We ran SCAN+rVV10 on Cu₂CdSiSe₂Te₂ (C2) and found that its calculated min. direct gap is 0.626 eV. Measurements on HfNi (Cmcm) find a = 3.22, b = 9.82, c = 4.12 Å (cell quoted from ICSD entry 638689, on the paper's own axes). We ran GGA-PBEsol on B33 HfNi and found that its cell parameter a is 3.200 Å, its cell length b is 9.722 Å, its unit-cell edge length c is 4.018 Å, its calculated density is 12.60 g/cm3 and its average distance from each atom to its closest neighbor is 2.606 Å.